[vdW-DF3-opt2] C16 Zr2Ni: energy of formation = -0.4 eV per atom [experimental value: formation enthalpy -93.5 kJ/mol (by direct synthesis calorimetry)]
[OFR2] PbTaSe2 [P-6m2]: volume = 24 Å³ per atom [experimental value: volume 23.96 Å³/atom (diffraction)]
[MS2] ThRh3 [Pm-3m]: lattice constant a = 4.070 Å [experimental value: a = 4.173 Å (diffraction)]
[vdW-DF-cx] tetragonal strontium molybdate(VI): calculated band gap = 3.7 eV
[r²SCAN+rVV10] corundum-type dititanium trioxide: longitudinal speed of sound = 8.86 km/s, transverse speed of sound = 4.56 km/s, Debye temperature = 699 K [experimental value: longitudinal speed of sound 8.523 km/s (α-Al2O3 type, 300 K, Hill average of single-crystal constants, ultrasonic pulse), transverse speed of sound 4.543 km/s (α-Al2O3 type, 296 K, Hill average of single-crystal constants, ultrasonic pulse), Debye temperature 691.7 K (α-Al2O3 type (trigonal), single crystal, 296 K, from elastic constants, from Hill average moduli, ultrasonic pulse)]
[AM05] rock-salt barium monoselenide [Fm-3m]: elastic constant C33 = 85.2 GPa, elastic constant C44 = 15.7 GPa, elastic constant C66 = 15.7 GPa
[r²SCAN+D3] β-lithium metagallate: lattice constant a = 5.374 Å, lattice constant b = 6.317 Å, lattice constant c = 4.980 Å [experimental value: a = 5.402, b = 6.372, c = 5.007 Å (orthorhombic wurtzite-like, 300 K, Pna21 setting, on the paper's own axes)]
[r2SCAN] lithium gallium disulfide [Pna21]: cohesive energy = 3.76 eV per atom
[r²SCAN0] scheelite-type BaMoO4 [I41/a]: elastic constant C33 = 89.5 GPa, elastic constant C44 = 30.2 GPa, elastic constant C66 = 35.9 GPa
[r²SCAN+D4] Nd4InSbS9 [P43212] (remark: 4f levels left out): calculated band gap = 2.6 eV [experimental value: Nd4InSbS9 (tetragonal): band gap 2.12 eV]
[revPBE] zinc-blende gallium monophosphide [F-43m] (remark: without LO-TO splitting): top optical phonon = 339 cm⁻¹ [experimental value: highest zone-centre phonon 365 cm⁻¹ (zincblende, quoted experimental phonon frequency)]
[revTPSS] rock-salt NaCl [Fm-3m]: TO phonon at Γ = 163 cm⁻¹ [experimental value: zone-centre TO phonon 164 cm⁻¹ (approximate, single infrared absorption band)]
[RPBE] cerium monosulfide [Fm-3m]: volume = 24 Å³ per atom [experimental value: volume 24.11 Å³/atom (diffraction)]
[r²SCAN+D3] wulfenite (PbMoO4) [I41/a] (remark: D3 may have made this false): lattice constant a = 5.434 Å, lattice constant c = 11.989 Å [experimental value: a = 5.435, c = 12.11 Å (wulfenite)]
[optB86b-vdW] bixbyite scandium sesquioxide: lattice constant a = 9.833 Å [experimental value: a = 9.84 Å (cubic, X-ray diffraction)]
[r²SCAN0] orthorhombic zinc monoantimonide: energy of formation = -0.1 eV per atom [experimental value: formation enthalpy -3.5 kcal/mol (298 K)]
[AM05] tetragonal zircon BiVO4 [I41/amd]: isotropic shear modulus = 37.7 GPa, isotropic Young's modulus = 102 GPa, isotropic Poisson's ratio = 0.352, elastic constant C11 = 185 GPa, elastic constant C12 = 42.3 GPa, elastic constant C13 = 85.7 GPa
[r²SCAN+rVV10] inyoite (CaB3O3(OH)5·4H2O): energy of formation = -1.7 eV per atom
[HSE06+D3] Ba3Tb2P4S16 [Pbcn]: lattice constant a = 18.834 Å, lattice constant b = 10.128 Å, lattice constant c = 12.460 Å [experimental value: a = 19.113, b = 10.261, c = 12.616 Å (293 K, diffraction, on the paper's own axes)]
[RPBE] HgCdSBr [Cmmm]: calculated band gap = 1.9 eV [experimental value: HgCdSBr (orthorhombic): band gap 2.41 eV]
[r2SCAN] YAlO3 [Pnma]: calculated band gap = 6.3 eV
[r²SCANh] Li2O [Fm-3m]: bulk modulus = 90 GPa [experimental value: bulk modulus 75 GPa (antifluorite (alpha), powder XRD under pressure)]
[PBEsol] kieserite-type FeSO4·H2O: spin moment of Fe = 3.31 μB
[PET-OMat (a learned potential that was trained on PBE), at its own relaxed structure and not DFT's] dinickel phosphide [P-62m]: energy of formation = -0.5 eV per atom [experimental value: formation enthalpy -44 kcal/mol (298 K)]